{"compound": "ordered ZnSe0.5Te0.5", "space_group": "P3m1", "system": "+1.5% equibiaxial strain in (11-20)", "method": "Stillinger-Weber (force field)", "remark": "without LO-TO splitting", "highest zone-center phonon frequency [cm-1]": 310}
{"compound": "ordered PdGe0.25Si0.75", "space_group": "Pm", "method": "MACE-MPA-0 (machine-learned potential)", "remark": "without LO-TO splitting", "highest zone-center phonon frequency [cm-1]": 313}
{"compound": "Ru3PtPdSi5", "space_group": "P4mm", "method": "MACE-MPA-0 (machine-learned potential)", "remark": "without LO-TO splitting", "highest zone-center phonon frequency [cm-1]": 400}
{"compound": "altaite (PbTe)", "method": "PET-MAD-S 1.6 (machine-learned potential)", "remark": "without LO-TO splitting", "highest zone-center phonon frequency [cm-1]": 34, "measured": "highest zone-centre phonon = 18 cm⁻¹ (rock salt, 5 K, optical spectroscopy)"}
{"compound": "SiO2", "space_group": "Fd-3m", "system": "+2.4% uniaxial strain along [111]", "method": "PET-OMAD-S+D3(BJ) (machine-learned potential)", "remark": "without LO-TO splitting", "highest zone-center phonon frequency [cm-1]": 1177, "measured": "unstrained SiO2 (rutile (stishovite), P42/mnm): highest zone-centre phonon = 967 cm⁻¹ (Raman scattering)"}
{"compound": "YPb2Ge2", "space_group": "P-3m1", "method": "PET-MAD-S 1.6 (machine-learned potential)", "remark": "without LO-TO splitting", "highest zone-center phonon frequency [cm-1]": 192}
{"compound": "TaMoPt2", "space_group": "Pmm2", "method": "EAM (force field)", "remark": "without LO-TO splitting", "highest zone-center phonon frequency [cm-1]": 177}
{"compound": "RuCo3GeSi3", "space_group": "R3", "method": "PET-OMat-S (machine-learned potential)", "remark": "without LO-TO splitting", "highest zone-center phonon frequency [cm-1]": 403}
{"compound": "GeSe", "system": "sheet, isotropic in-plane strain of +1%", "method": "PET-OMAD-S (machine-learned potential)", "remark": "without LO-TO splitting", "highest zone-center phonon frequency [cm-1]": 233}
{"compound": "ordered Ba0.5Sr0.5HfO3", "space_group": "Imm2", "method": "GGA-PBEsol", "remark": "without LO-TO splitting", "highest zone-center phonon frequency [cm-1]": 816}
{"compound": "ordered PbMgSe0.5Te1.5", "space_group": "Pmmm", "method": "MACE-MPA-0 (machine-learned potential)", "remark": "without LO-TO splitting", "highest zone-center phonon frequency [cm-1]": 191}
{"compound": "Ga2AlP3", "space_group": "I-4m2", "system": "-0.8% equibiaxial strain in (001)", "method": "GFN1-xTB (tight binding)", "remark": "without LO-TO splitting", "highest zone-center phonon frequency [cm-1]": 391}